Computed values

With DFT-r2SCAN, we obtain for 2H-SiC (uniaxially strained by +1% along [11-20]) a mean atomic volume of 10 Å³/atom. In the lab, unstrained SiC (P63mc) shows a volume of 10.34 Å³/atom (diffraction). With HISS, we obtain for the La-Gd-Ga-Al compound LaGdGa2Al6 in No. 38 an electronic DOS in a window of about ±0.4 eV centered on the Fermi energy of 0.392 states/eV per atom, a spin polarization near the Fermi level of 0.47 %, a largest local magnetic moment (spin contribution) of 7.206 μB and an enthalpy of mixing ΔH_mix from the I4mm end members LaGaAl3 and GdGaAl3 of 2.538 meV/atom.